Formula & Space group & Method & Volume [A^3/atom] & experiment \\
\hline
TiGe$_{2}$O$_{6}$ & Pnnm, No. 58 & r2SCAN & 10 & - \\
double perovskite barium calcium tungstate & Fm$\bar{3}$m, No. 225 & HSE06 & 15 & Ba2CaWO6 (I4/m): volume 14.76 Å³/atom (diffraction) \\
K$_{3}$SnBS$_{5}$ & P$\bar{1}$, No. 2 & r2SCAN+rVV10 & 27 & - \\
TiNb$_{10}$VB$_{24}$ & P$\bar{3}$m1, No. 164 & r2SCAN & 9 & - \\
Li$_{16}$La$_{7}$Co$_{8}$InH$_{64}$ & P$\bar{3}$m1, No. 164 & r2SCAN & 9 & - \\
LaMnTi$_{2}$O$_{6}$ & P4$_{2}$/nmc, No. 137 & r2SCAN & 11 & - \\
Y$_{2}$ZnMn$_{4}$Te$_{4}$O$_{24}$ & P$\bar{1}$, No. 2 & r2SCAN+U & 12 & - \\
arsenopyrite-type iridium pernitride & - & r2SCAN+rVV10 & 9 & - \\